First-principles data

crystal	space group	case	method	remark	result	observed
Sb$_{2}$S$_{2}$Se	R3m, rhombohedral	-	HSE06+D3(BJ)	-	calculated energy gap 0.51 eV	Sb2S2Se (alloy, Pnma): band gap 1.42 eV (film, optical transmission)
Hf5Bi4	I4/m	-	PET-OMAD-S (machine-learned potential)	-	volume per atom 25.5 Å³ per atom	-
Pd$_{2}$BaAsSb	I4/mmm, tetragonal	shear strain of +2.25% between the [001] and [110] directions	PET-OMAD-S (machine-learned potential)	-	E$_{strained}$ − E$_{unstrained}$ 1.368 meV/atom; shear stress component 0.880 GPa	-
NbInP$_{2}$O$_{8}$	C2/m, monoclinic	9 GPa	PBEsol	-	optical transition energy (median) 1.035 eV	-
Rb2SrSn2S4	C2/m	-1% biaxial strain in the (001) plane	evGW@r2SCAN	-	calculated energy gap 1.96 eV	-
PdSnTeSe3	P21	+2% uniaxial strain along [010], other dimensions held	r²SCAN	-	average nearest-neighbor distance ⟨d$_{NN}$⟩ 2.552 Å; distance from palladium to the closest atom in its first coordination shell 2.467 Å; maximum first-shell Pd–neighbour separation r$_{max}$ 2.833 Å	-
BaAgPb6	P4/mmm	-	MS2	-	electronic density of states near the Fermi level (within about 0.2 eV) 0.383 states/eV per atom	-
elemental nitrogen (N)	P$\bar{1}$, triclinic	under uniaxial strain of +1.5% in the [010] direction	rev-vdW-DF2	-	E$_{strained}$ − E$_{unstrained}$ -0.095 meV/atom; uniaxial stress (tension positive) 0.051 GPa	-
Np2Rh2Sn	P4/mbm	+3% uniaxial strain along [001]	PBEsol	-	volume per atom 19.9 Å³ per atom	-
C$_{6}$H$_{6}$AlIO$_{2}$	P$\bar{1}$, triclinic	-	r2SCANh	-	calculated energy gap 3.97 eV	-
MgCd3Se2Te2	P3m1	-	PET-MAD-S 1.6+D3(BJ) (machine-learned potential)	-	enthalpy of formation -0.76 eV atom⁻¹	-
C$_{14}$H$_{12}$Br$_{4}$	P$\bar{1}$, triclinic	1.5 GPa	r2SCAN+D3(BJ)-ATM	-	hole effective mass (harmonic mean over directions) 1.301 m_0	-
Ca3TeO6	R-3	-	r²SCAN	-	calculated smallest direct gap 4.726 eV	-
Ir$_{2}$Mn	Cmcm, orthorhombic	-	MS1	not the ground state; doubtful: it includes the strain energy of another functional's geometry	enthalpy of formation -0.05 eV atom⁻¹	-
Cu2ZnSnS4	I-4	at 4 GPa	WC	-	calculated energy gap 0.56 eV	-
TlSiP	R3m, rhombohedral	-	PBEsol	-	volume per atom 24.4 Å³ per atom	-